Calculated properties

| compound | space group | system | observed | functional | remark | result |
|---|---|---|---|---|---|---|
| SnGe3Te4 | Pmmm | at 1 GPa | - | r²SCAN | - | d_max from Ge to its first coordination shell 3.037 Å; ΔV/V -1.841 % |
| IrCo6Pt | P-6m2 | - | - | BEEF-vdW | doubtful: it includes the strain energy of another functional's geometry | ΔEf 0.00 eV per atom |
| ordered ZnSe0.5Te0.5 | P3m1 | - | - | Stillinger-Weber (force field) | - | GH 31.31 GPa; VRH Young's modulus 82.57 GPa; stiffness matrix element C11 131.9 GPa; stiffness matrix element C12 62.81 GPa; stiffness matrix element C13 47.16 GPa; stiffness matrix element C33 110.2 GPa |
| yttrium oxybromide | R-3m | at the lattice parameters of YOCl | - | MS-B86bl | - | directional harmonic mean hole mass ⟨1/mh*⟩⁻¹ 3.338 mₑ |
| antiperovskite Sc3InN | Pm-3m | - | volume = 17.60 Å³/atom (diffraction) | r²SCAN | - | average volume per atom 17.8 A^3/atom |
| scandium selenide ScSe3 | Cmcm | uniaxial strain ε = -2.4% along [010] | - | rev-vdW-DF2 | - | average volume per atom 20.8 A^3/atom |
| Ni-Ir compound NiIr7 | I4/mmm | at the lattice parameters of NiCu7 | - | MACE-MPA-0 (machine-learned potential) | - | stiffness matrix element C44 405.8 GPa; Poisson's ratio from the Hill-averaged bulk and shear moduli 0.320; aggregate compressional wave velocity VP 7.485 km s⁻¹; aggregate shear-wave velocity VS 3.854 km s⁻¹; ΘD (elastic) 563.1 K |
| hafnium antimonide Hf5Sb4 | I4/m | - | - | SCAN | doubtful: it includes the strain energy of another functional's geometry | ΔEf -0.43 eV per atom |
| Mo-Co-Ti compound MoCo2Ti | I4/mmm | under 10 GPa | - | r²SCAN | - | DOS within ~0.2 eV of EF 1.033 states/eV per atom; mean Fermi velocity ⟨vF⟩ 3.548 10⁵ m/s |
| HfSb2 | Pnma | - | - | HSE06 | - | DOS within ~0.4 eV of EF 0.163 states/eV per atom |
| Be2ZnHg5S8 | C2 | - | - | PBEsol | - | computed minimum direct band gap 0.678 eV |
| InSbSSe2 | P3m1 | uniaxial strain ε = -1% along [11-20] | - | r²SCAN+D3(BJ) | - | optical absorption threshold at 10 per micron 1.771 eV; R(589 nm) 47.91 %; RI at 589 nm 4.663; absorption index k at 589 nm 1.933; RI at 193 nm 1.061; absorption index k at 193 nm 1.658 |
| Cu-In-Sn compound Cu3In2Sn3 | R-3m | - | - | WC | - | DOS within ~0.2 eV of EF 0.331 states/eV per atom |
| Zr3GeAs | Cmcm | - | - | PET-OMAD-S (machine-learned potential) | without LO-TO splitting | ω_max(Γ) 341 cm^-1 |
| C2H4N2S2 | P21/c | - | - | HSE06+D3 | - | average volume per atom 12.5 A^3/atom |
| Ti4NbCo5 | P4/mmm | - | - | rMS-RPBEl | doubtful | DOS within ~0.2 eV of EF 0.749 states/eV per atom; degree of spin polarisation around EF 32.11 %; maximum site-projected spin moment 1.153 μ_B |